La2PtO4 (I4/mmm) by DFT-PBEsol => volumetric mass density 8.613 g/cm^3, average nearest-neighbor distance ⟨dNN⟩ 2.076 Å, lattice parameter a 3.900 Å, lattice constant c 13.61 Å, average Pt-site bond length (4 nearest neighbors) 1.950 Å
Ge11Sn (Cm) by SevenNet-0 (machine-learned potential) (remark: without LO-TO splitting) => highest-frequency Γ mode without LO–TO splitting 203 cm⁻¹
trigonal elemental selenium, (11-20)-plane biaxial strain: +2.4% by PET-OMAD-S+D3(BJ) (machine-learned potential) => cell volume per atom 23.0 Å^3/atom; vs lab value: unstrained Se (P3121): volume = 27.26 Å³/atom (diffraction)
MgCd2Se3 (P3m1), ordered, space group P3m1, 33% unlike pairs by DFT-PBEsol (remark: doubtful: it includes the strain energy of another functional's geometry) => E_form -0.75 eV per atom
VPtS4 (P2/m), under an applied pressure of 1 GPa by DFT-PBE => density of electronic states g(E) within roughly 0.2 eV on either side of the Fermi level 0.419 states/eV per atom, spin polarization near the Fermi level 74.66 %, highest spin moment of any atom 1.116 μB
Ta3SbO10 (P4mm) by DFT-PBEsol => theoretical minimum direct energy gap 1.621 eV
indium mononitride (F-43m) by DFT-HSE06 => theoretical minimum direct energy gap 0.366 eV; vs lab value: band gap = 0.61 eV (zincblende, direct)
alpha-quartz SiO2 (P3221) by non-SCC DFTB (tight binding) => C44 46.61 GPa, Poisson's ratio (Hill) 0.018, longitudinal acoustic velocity (polycrystalline average) 5.133 km s⁻¹, transverse elastic wave velocity in the polycrystal 3.597 km s⁻¹, Debye temperature ΘD from the average sound velocity 503.7 K; vs lab value: C44 = 57.1 GPa (α-quartz, single crystal), Poisson's ratio = 0.078 (α-quartz, 293 K, adiabatic, Hill average from single-crystal elastic constants, resonance), longitudinal speed of sound = 5760 m/s, or 5.76 km/s (quartz), transverse speed of sound = 3850 m/s (quartz, single crystal, 0° Y-cut thickness shear, constant field), Debye temperature = 572 K (α, calorimetric, from low-temperature specific heat)
ordered W0.5Mo0.5S0.5Se1.5 (Cm), (100)-plane biaxial strain: -1.6% by PET-OMat-S+D3(BJ) (machine-learned potential) => strain energy 7.197 meV per atom, average in-plane stress (tensile positive) -3.802 GPa
ZrGa3 (I4/mmm) by DFT (LDA) => density of electronic states g(E) within roughly 0.2 eV on either side of the Fermi level 0.293 states/eV per atom, average Fermi velocity 7.151 10⁵ m/s
ordered MoS1.5Se0.5 (P21/m), +1.5% [010] uniaxial strain, lateral dimensions fixed by PBE+D3(BJ) => direction-averaged hole mass mh (harmonic mean) 0.763 m₀, strain energy 2.393 meV per atom, σ (uniaxial, tension positive) 3.075 GPa
CuIn4 (I4/mmm) by r2SCAN+rVV10 => theoretical E_gap 0.00 eV
ordered Hf0.5Ti0.5VO4 (Pm), under an applied pressure of 8 GPa by DFT-HSE06 => magnetic moment per atom 0.17 μ_B/atom
ordered WGe0.5Si1.5 (P2/m) by DFT-PBEsol => E_form -0.33 eV per atom
ordered GaTe0.5Se0.5, nanosheet, uniaxial strain of +2% in the sheet plane, transverse to the shortest primitive vector by DFT-PBEsol (remark: doubtful) => ionisation energy 5.45 eV
Al5NP3As (Cm) by DFT-PBE => mean distance between the Al site and its first-shell neighbors 2.282 Å
Y3GaN4 (Cmmm), lattice parameters set to Y3InN4 values by HSE06@PBE => theoretical minimum direct energy gap 1.771 eV
ordered K0.5Li0.5S (P3m1) by DFT (LDA) => theoretical minimum direct energy gap 0.952 eV
ordered Si0.5Sn0.5 (P3m1) by GFN1-xTB (tight binding) => cell volume per atom 27.2 Å^3/atom
MnZn4S5 (P3m1) by DFT-r2SCAN => magnetic moment per atom 0.50 μ_B/atom
La2YLuO6 (P3m1) by SCAN => E_form -3.80 eV per atom
CrNbCN (R3m) by DFT-PBE => lattice parameter a 3.089 Å, lattice constant c 14.60 Å, volumetric mass density 7.058 g/cm^3, average nearest-neighbor distance ⟨dNN⟩ 2.102 Å
beta-Mg3As2 (P-3m1) by B3LYP => theoretical E_gap 2.02 eV; vs lab value: Mg3As2 (cubic, Ia-3): band gap = 2.6 eV
MgPbO2 (Amm2) by DFT-r2SCAN => average electron effective mass 0.41 m₀
BaPd2Sb2 (P4/mmm), (001)-plane biaxial strain: +1% by DFT-PBEsol => cell volume per atom 25.0 Å^3/atom
Hf (Fm-3m) by WC => bulk modulus B 110 GPa; vs lab value: Hf (hexagonal, P63/mmc): bulk modulus = 110 GPa
IrNiAs (P4/nmm) by PET-OMat-S (machine-learned potential) => minimum optical phonon frequency ω_min at the Γ point (imaginary modes negative) 69.84 cm⁻¹
ordered Sn0.5Ge0.25Si0.25 (Pmm2), (001)-plane biaxial strain: +3% by PET-OMat-S (machine-learned potential) => strain energy 12.03 meV per atom, average in-plane stress (tensile positive) 2.212 GPa
Co3Ni3Cd2C2 (P4mm), +1.5% (110) biaxial strain, out-of-plane dimension fixed by DFT (LDA) (remark: doubtful) => strain energy 8.062 meV per atom, average in-plane stress (tensile positive) 7.690 GPa
Al6N5P (Cm) by DFT-r2SCAN => E_form -1.35 eV per atom
Mg2Zn3O5 (Imm2), +1% biaxial strain in the (001) plane by DFT-r2SCAN => strain energy 0.806 meV per atom, average in-plane stress (tensile positive) 0.946 GPa
ordered Sc0.8Ga0.2N (R-3m) by WC => theoretical minimum direct energy gap 1.282 eV